DFT results

According to WC, HfMnCoGe [F-43m, No. 216] has a lowest Γ-point phonon frequency excluding acoustic modes (imaginary reported as negative) of 185.2 cm-1.

According to DFT-LDA, gamma′-tetracobalt nitride has a magnetization M of 1.20 μB/atom.

At the HSE06 hybrid DFT level, AuCuSb [F-43m, No. 216] shows a formation energy of -0.01 eV/atom.

According to r²SCAN+D4, InGaAl2Sb4 [P-4m2, No. 115] has a hole effective mass (harmonic mean over directions) of 0.134 m0.

At the HSE06 hybrid DFT level, Au2Te2Se [C2/m, No. 12] shows a calculated energy band gap of 0.00 eV.

According to DFT (PBEsol), AlB2-type manganese diboride (uniaxial strain ∥ [1-100]: +1.5%) has a magnetization M of 0.00 μB/atom. In the lab, unstrained MnB2 (AlB2 type, P6/mmm) shows a saturation moment per atom of 0.0633 μB.

At the MS-B86bl level, CsMgCuSe2 [Cmme] (remark: doubtful) shows a hole effective mass (harmonic mean over directions) of 1.259 m0.

According to DFT (PBEsol), bcc lithium metal has an electronic DOS in a window of about ±0.2 eV centered on the Fermi energy of 0.481 states/eV per atom, a mean Fermi speed of 8.370 10⁵ m/s, a Drude plasma energy ħω_p averaged over directions of 6.728 eV and a directionally averaged resistivity–mean free path product of 9.393 10⁻¹⁶ Ω m². Experimentally, it has a plasma energy of 6.4 eV (by fitting optical data).

According to SevenNet-0 (machine-learned potential), BaSn2 [P-3m1, No. 164] has a mean atomic volume of 36.8 Å³/atom. In experiments on it, the volume is 34.65 Å³/atom (293 K, diffraction).

According to DFT-LDA, Hg2InAlI4 [P1, No. 1] (+2.25% equibiaxial strain in (001), other strain components zero) has a calculated energy band gap of 1.42 eV.

According to DFT (PBEsol), SrCa3Hg8 [Cm, No. 8] has an electronic DOS in a window of about ±0.4 eV centered on the Fermi energy of 0.511 states/eV per atom and a highest zone-center phonon frequency of the computed cell of 192.6 cm-1.

At the r²SCAN+D3(BJ) level, TFE [P21/c, No. 14] (at p = 4 GPa) shows a mean atomic volume of 10.1 Å³/atom.

According to TM, WTaCu2 [P-6m2] has an electronic DOS in a window of about ±0.2 eV centered on the Fermi energy of 0.699 states/eV per atom and a mean Fermi speed of 4.439 10⁵ m/s.

At the MS2 level, ScRh3B2 [P6/mmm, No. 191] (at the lattice parameters of YRh3B2) shows a calculated energy band gap of 0.00 eV.

According to PET-MAD-S 1.6 (machine-learned potential), Al2SnTe [I-42d, No. 122] has a lowest Γ-point phonon frequency excluding acoustic modes (imaginary reported as negative) of 68.53 cm-1, an average lattice thermal conductivity at room temperature of 18.90 W/m-K, a κ_ph(300 K) perpendicular to the c axis of 19.30 W/m-K, a lattice thermal conductivity κ_L along c at room temperature of 18.10 W/m-K and a Tr(κ_L)/3 at room temperature with zero isotopic mass variance of 20.31 W/m-K.

According to HSE06 hybrid DFT, Ca2Sn2SbP [P4mm, No. 99] (remark: doubtful: it includes the strain energy of another functional's geometry) has a formation energy of -0.67 eV/atom.

At the r2SCAN meta-GGA level, ZrTi2TaN4 [R3m, No. 160] shows an electronic DOS in a window of about ±0.2 eV centered on the Fermi energy of 0.390 states/eV per atom.

According to HSE06 hybrid DFT, Zr3InC [Pm-3m, No. 221] has a compression modulus of 144 GPa.

According to PET-MAD-S 1.6 (machine-learned potential), Fr2KAsH2F4 [I4/mmm] has a lowest Γ-point phonon frequency excluding acoustic modes (imaginary reported as negative) of -496.9 cm-1.

At the r2SCAN meta-GGA level, RbAgBr2 [P4/nmm, No. 129] (at the lattice parameters of CsAgBr2) shows a lowest Γ-point phonon frequency excluding acoustic modes (imaginary reported as negative) of 24.11 cm-1, a mean electronic dielectric constant ε_∞ of 3.098, a n_avg (long-wavelength limit, mean over directions) of 1.760 and an extraordinary minus ordinary refractive index of -0.064.

According to PET-OMat-S (machine-learned potential), LuPt2Si2 [I4/mmm, No. 139] has a formation energy of -0.97 eV/atom.

At the r2SCAN meta-GGA level, ZrSn2 [Fddd] shows a formation energy of -0.44 eV/atom.

At the DFT (PBEsol) level, In3Al2P5 [I-4m2, No. 119] ((001)-plane biaxial strain: +1%) (remark: without LO-TO splitting) shows a top zone-centre optical mode of 414 cm-1.

At the PBEsol+D4 level, magnesium selenide [P42/mnm, No. 136] ((100)-plane biaxial strain: +0.8%) (remark: without LO-TO splitting) shows a top zone-centre optical mode of 315 cm-1.